DFT-LDA run on InPd2 [Fd-3m, No. 227] finished: E_form = -0.20 eV per atom; vs lab value: InPd2 (Pnma): formation enthalpy -181.2 kJ/mol (powder, 320 K, liquid-tin solution calorimetry)
r²SCAN run on AlGaBP3 [P3m1, No. 156], (0001)-plane biaxial strain: -0.75% finished: length of lattice vector a = 3.619 Å, lattice constant c = 9.122 Å, density ρ = 3.217 g/cm³, avg. NN distance rNN = 2.163 Å, minimum first-shell coordination distance d_min of P = 1.974 Å, maximum distance from P to its first-shell neighbors = 2.343 Å
rev-vdW-DF2 run on ZnRu2P [P4/mmm, No. 123] finished: calculated bandgap = 0.00 eV
r²SCAN run on Ga2Al4P3As3 [Pmm2] finished: atomic volume = 21.6 Å^3/atom
DFT-LDA run on BeCd3Te3Se [R3m] (remark: doubtful) finished: average ε∞ = 8.860, n_avg (long-wavelength limit, mean over directions) = 2.977
r2SCAN+D4 run on AlInMgSe4 [I-4, No. 82] finished: calculated bandgap = 2.43 eV
r²SCAN run on Mn2Fe7 [P-31m] (remark: not the ground state; doubtful: the cells may be in different spin or electronic states, so their differences needn't come from the stated change) finished: lowest ω_opt(Γ) (< 0 if imaginary) = 154.8 cm-1
MACE-MPA-0 (machine-learned potential) run on CuV5 [Cmmm, No. 65] finished: Voigt–Reuss–Hill shear modulus = 46.45 GPa, Hill-averaged Young's modulus = 125.8 GPa, Voigt-Reuss-Hill Poisson ratio ν_VRH = 0.355, speed of sound (longitudinal, polycrystalline) = 5.539 km/s, aggregate shear-wave velocity VS = 2.627 km/s, Debye temperature from elastic constants = 373.4 K
PET-OMAD-S (machine-learned potential) run on Ca4SSe2Te [P-4m2, No. 115] finished: lowest ω_opt(Γ) (< 0 if imaginary) = 39.30 cm-1
r²SCAN run on Ni2Pt3Ru [P3m1, No. 156], at the lattice parameters of RuCo3Ni2 finished: calculated bandgap = 0.00 eV
DFT-LDA run on Ru2Rh [P-6m2] (remark: doubtful: it includes the strain energy of another functional's geometry) finished: E_form = 0.02 eV per atom
SevenNet-l3i5 (machine-learned potential) run on Nb4CN [P-3m1, No. 164] finished: elastic stiffness constant C44 = 72.54 GPa, Voigt-Reuss-Hill Poisson ratio ν_VRH = 0.334, speed of sound (longitudinal, polycrystalline) = 6.508 km/s, aggregate shear-wave velocity VS = 3.246 km/s, Debye temperature from elastic constants = 448.0 K